Calculated properties

Formula; Symmetry; Case; Method; Remark; Result; measured
CsKIn2Sb8; Pmn21; -; strained cells' stresses (r2SCAN+rVV10); -; P-wave modulus (AMSET input) 43 GPa; -
Mg4SnAs2Se3; I-4m2; -; r2SCAN; -; "shear modulus 21 GPa; Young's modulus of elasticity 55 GPa"; -
TaNb2Sn; Ama2; -; r2SCAN; -; magnetic moment per atom 0.00 μ_B/atom; -
KTaW2Si6N12; P-62m; temperature: 300, mass of: K, mass: 85.5; Boltzmann equation in r2SCAN, with K's mass set to 85.5; -; "relative coherence contribution to the lattice thermal conductivity at 300 K (BTE, r2SCAN, one element's mass changed) 1.89 %; four-phonon contribution to the total scattering rate of heat-carrying phonons at 300 K with one element's mass modified (BTE, r2SCAN) 2.7 %; mean free path Λ50 at which the normalized cumulative κ_lat reaches 0.5 (r²SCAN BTE, one element's mass modified, T = 300 K) 109.4 nm; κL along a at 300 K (BTE, r2SCAN, one element's mass modified) 119.85 W/(m·K); b-axis lattice thermal conductivity at 300 K (BTE, r2SCAN) with the atomic mass of one element changed 119.85 W/(m·K); phonon thermal conductivity in the c direction at 300 K from the BTE with r2SCAN force constants and one element assigned a different mass 1.70 W/(m·K)"; -
ScGa2RhO6; P-3m1; -; r2SCAN; -; cell volume per atom 10.7 Å³ per atom; -
actinium oxyiodide; P4/nmm; -; r2SCAN+rVV10; -; magnetic moment per atom 0.00 μ_B/atom; -
K4Sr12Sn7Bi12; P-43n; -; r2SCAN+rVV10; -; "shear modulus 10 GPa; Young's modulus of elasticity 26 GPa"; -
V2W2O11; P-1; -; r2SCAN+U; -; E_f -2.22 eV per atom; -
CoRh2O4; Fd-3m; (100) surface; r2SCAN; -; r²SCAN adsorption energy E_ads of molecularly adsorbed H2O -1.42 eV; -
LiCr(TeO3)2; P3; -; r2SCAN+U, with HSE06's ε∞; -; εs 9.3; -
PtSn3S8; P-3m1; -; HSE06+D3; -; E_f -0.50 eV per atom; -
TaNbMo2; Fm-3m; spin-orbit: if heavy; the Boltzmann equation for a metal (on r2SCAN's electron-phonon coupling, with PBEsol's spin-orbit correction); -; "phonon-limited electrical resistivity at 300 K 4.65 micro-ohm cm; r2SCAN electron-phonon resistivity at 300 K in the lowest-resistivity direction, including any SOC correction 4.65 micro-ohm cm; ρ_max/ρ_min over directions (r2SCAN, SOC-corrected where applicable) 1.00; r2SCAN electron mean free path at 300 K, including any spin-orbit correction 15.9 nm; τ_Drude (300 K, r2SCAN, SOC-corrected where applicable) 16.7 fs; line resistivity at 8 nm linewidth and 300 K (square cross-section, r2SCAN with any spin-orbit coupling correction) 13.8 micro-ohm cm"; -
forsterite (Mg2SiO4); Pnma; -; r2SCAN; -; "high-frequency dielectric constant 2.73; min. optical phonon freq. (Γ point) 104 1/cm; highest zone-centre vibrational frequency including the LO shift 1078 1/cm"; -
scandium aluminate; P63/mmc; -; r2SCAN, averaged at 300 K, over all directions; -; direction-averaged hole mass 1.21 mₑ; -
Al3S4; Fd-3m; spin-orbit: if heavy; isotropic Eliashberg theory in r2SCAN; -; superconducting critical temperature Tc from the isotropic Eliashberg equations 0.4 K; -
Cd2Se7O16; P1; temperature: 300; Boltzmann equation in the hybrid HSE06; -; "average lattice thermal conductivity at 300 K from the Boltzmann transport equation (HSE06) 0.57 W/(m·K); HSE06 Boltzmann-transport lattice thermal conductivity κl along the poorest-conducting direction at 300 K 0.47 W/(m·K); ratio of κL along the most conductive direction to that along the least conductive at 300 K (Boltzmann transport, HSE06) 1.50; average phonon broadening relative to mode frequency at 300 K from the BTE with the HSE06 hybrid functional 7.28 %; wave-like tunneling fraction of κL at 300 K from the Boltzmann transport equation with HSE06 57.53 %"; -
erbium monosilicide; Pnma; -; r2SCAN+rVV10; -; cell volume per atom 20.6 Å³ per atom; ErSi (Cmcm): volume 20.49 Å³/atom (diffraction)
SrLa2O4; Fd-3m; (311) surface; r2SCAN; perhaps lowered by a distortion; specific surface energy 0.91 J m⁻²; -
BaNi4F12; I4/mmm; -; r2SCAN; -; "density 4.23 g/cc; atomization energy per atom 4.25 eV per atom"; -
Y3Al3Cr2O12; Ia-3d; -; r2SCAN+U; -; bulk modulus K 183 GPa; -
Li2Cd3GeTe3Se2S; P1; (011) surface; r2SCAN+rVV10; -; specific surface energy 0.44 J m⁻²; -
PbSn9O20; P2/m; -; HSE06; -; calculated energy gap 2.47 eV; -
YRuO4; P21/c; -; r2SCAN; -; min. optical phonon freq. (Γ point) 70 1/cm; -
Cs2Ni2Mo3O12; P213; -; r2SCAN+U; -; E_f -1.93 eV per atom; -